Simulation summary

| crystal | symmetry | system | measured | functional | remark | VBM depth below vacuum [eV] |
|---|---|---|---|---|---|---|
| (100) Zn4CdSSe4 surface | Imm2 | 4.1 Å thick film | - | PBE+D3 | - | 5.98 |
| Ca2PbF6 | P-3m1 | (10-10) surface, 7.0 Å film | - | RPBE | - | 6.57 |
| rhombohedral germanium(II) selenide | - | two-dimensional (2D) nanosheet, number of layers: 2 | GeSe (orthorhombic (GeS-type, Pnma)): ionisation energy 5.47 eV (photoemission) | DFT-LDA | doubtful | 4.81 |
| lithium hexafluoroplatinate(IV) (Li2PtF6) | P42/mnm | (001)-oriented surface, 9.2 Å thick film | - | GGA-PBEsol | - | 6.93 |
| (110) zinc blende SiGe surface | - | H-terminated 9.9 Å slab | - | optB88-vdW | - | 4.81 |
| (110) InSc2N3 surface | I4/mmm | 6.9 Å thick film | - | GGA-PBE | - | 4.08 |
| (100) AlGa4As5 surface | Imm2 | 8.1 Å thick film | - | r²SCAN+D3(BJ) | - | 5.33 |
| (11-20) Al2PSb surface | R3m | 4.1 Å thick film | - | PBE+D3 | - | 5.53 |
| CdSbSe3 | - | neutral Se vacancy in a sheet, 30-atom cell | - | SCAN | doubtful | 5.90 |
| strontium monotelluride (SrTe) | - | (110)-oriented slab, ~9 Å thick, outermost Sr replaced by Pb | - | GGA-PBE | - | 5.01 |
| BiSbTe3 | P21/m | two-dimensional (2D) nanosheet, number of layers: 2 | - | HSEsol | - | 5.09 |
| (11-20) AlIn2P2As surface | P3m1 | 6.2 Å thick film | - | PBEsol+D3 | - | 5.27 |
| 2H-tungsten(IV) sulfide | P63/mmc | two-dimensional (2D) nanosheet, layer count 1 | WS2 (R3m): ionisation energy 5.74 eV (film, 1 layer) | r2SCAN meta-GGA | - | 5.91 |
| (11-20) ZnCdSeTe surface | R3m | 15.3 Å thick film | - | r2SCAN meta-GGA | - | 5.70 |
| MoSnPtSe6 | R3 | two-dimensional (2D) nanosheet, number of layers: 2 | - | DFT-LDA | doubtful: the cells may differ in a second way, such as a distortion that only some of them made, so their differences needn't come from the stated change | 5.70 |
| (100) Al3In2P5 surface | Imm2 | 4.0 Å thick film | - | GGA-PBEsol | - | 5.80 |
| (10-10) wurtzite aluminium arsenide surface | P63mc | 3.5 Å thick film | AlAs (F-43m): ionisation energy 6 eV | GGA-PBEsol | - | 5.64 |
| (110) rock salt barium monoselenide surface | - | 6.9 Å thick film | BaSe (cubic, Fm-3m): ionisation energy 4.7 eV (298 K, photoelectric threshold) | GGA-PBEsol | - | 3.55 |
| (110) alpha-dilithium oxide surface | - | 14.7 Å thick film | - | HSE06@PBE | - | 6.16 |
| Sb2Se2Te | R3m | two-dimensional (2D) nanosheet, number of layers: 3 | - | GGA-PBE | doubtful | 4.13 |
| cadmium(II) selenide (CdSe) | P63/mmc | (11-20)-oriented surface, 10.2 Å thick film | CdSe (wurtzite, P63mc): ionisation energy 6.62 eV (photothreshold) | r2SCAN meta-GGA | - | 5.85 |
| magnesium monoxide (MgO) | - | (110)-oriented surface, 13.4 Å thick film | MgO (Fm-3m): ionisation energy 6.7 eV (MIES) | r²SCAN+rVV10 | - | 4.87 |
| CdHgTe2 | P3m1 | (11-20) surface, 4.6 Å film | - | GGA-PBEsol | - | 5.36 |
| CdGeBr6 | R3 | two-dimensional (2D) nanosheet, number of layers: 2 | - | PBE+D3(BJ) | - | 6.91 |
| Pb4SnS5 | I4/mmm | (100) surface, 8.5 Å film | - | r2SCAN meta-GGA | - | 4.66 |
| (010) In3PAsSb surface | Cm | 8.9 Å thick film | - | WC | - | 4.81 |
| (11-20) Al3In2P2As3 surface | R3m | 8.1 Å thick film | - | GGA-PBEsol | - | 5.34 |
| (010) Al2B3P5 surface | Cm | 5.1 Å thick film | - | GGA-PBEsol | - | 5.09 |
| (110) thortveitite-type cadmium diarsenate surface | - | 16.4 Å thick film | - | HSE06@PBE | - | 8.51 |
| (10-10) Al6As5P surface | P31m | 18.1 Å thick film | - | GGA-PBE | - | 5.34 |
| Sb3AsP3I3 | - | two-dimensional (2D) nanosheet | - | GGA-PBE | doubtful | 5.40 |
| (11-20) GeSiC2 surface | R3m | H-terminated 7.9 Å slab | - | BLYP+D3 | - | 4.58 |